| Compound | Space group | Case | Theory | Remark | Result | experiment |
|---|---|---|---|---|---|---|
| RuLaC2 | Cmcm | - | WC | - | near-Fermi-level density of states (DOS, window half-width ≈ 0.2 eV) 0.581 states/eV per atom | - |
| In2Ga4PSb5 | P3m1 | - | DFT-r2SCAN | - | lowest q = 0 optical phonon frequency ν_opt (minus sign if imaginary) 26.83 1/cm | - |
| Ag2ThSr2S5 | C2/m | - | SG4 | - | volume per atom 23.2 A^3/atom | - |
| Ag2B2SSe3 | C2 | - | DFT-PBEsol | - | conduction-band effective mass 0.29 m0 | - |
| YPt2Sn | Fm-3m | - | r²SCAN+SOC | - | heat of formation -0.88 eV/atom | - |
| Hf4N | Pm-3m | - | PBEsol+SOC | - | near-Fermi-level density of states (DOS, window half-width ≈ 0.2 eV) 0.867 states/eV per atom | - |
| CaZnBiH | P3m1 | - | DFT-PBEsol | - | volume per atom 20.0 A^3/atom | - |
| 1T-hafnium(IV) selenide | P-3m1 | under uniaxial strain of +1.6% in the [1-100] direction | DFT (LDA) | - | lowest q = 0 optical phonon frequency ν_opt (minus sign if imaginary) 99.28 1/cm | - |
| SnGe5Se5Te | P3m1 | - | DFT-PBEsol | - | GH 27.90 GPa; Hill-averaged Young's modulus 69.92 GPa; C11 110.1 GPa; C12 23.42 GPa; C13 30.37 GPa | - |
| ScGe2NbO6 | Amm2 | - | DFT-r2SCAN | - | volume per atom 13.6 A^3/atom | - |
| YLaAl4 | F-43m | - | DFT-r2SCAN | - | lowest q = 0 optical phonon frequency ν_opt (minus sign if imaginary) 135.5 1/cm | - |
| SnGe | C2/m | at 6 GPa | DFT-r2SCAN | - | volume per atom 26.3 A^3/atom | - |
| AlN (aluminium nitride) | R3m | under uniaxial strain of -1.6% in the [0001] direction | PET-OMat-S (machine-learned potential) | - | volume per atom 10.5 A^3/atom | unstrained AlN (P63mc): volume 10.43 Å³/atom (diffraction) |
| MgHgBeS3 | Imm2 | -3% biaxial strain in the (001) plane | PET-OMAD-S (machine-learned potential) | - | ΔE vs. the undeformed cell 8.842 meV per atom; mean in-plane stress σ∥ (positive = tensile) -2.399 GPa | - |
| Al4P3Bi | R3m | - | DFT-r2SCAN | - | near-Fermi-level density of states (DOS, window half-width ≈ 0.2 eV) 0.084 states/eV per atom | - |
| PbMgP2O8 | C2/m | - | WC | doubtful | directionally averaged hole effective mass (harmonic mean) 2.051 m0 | - |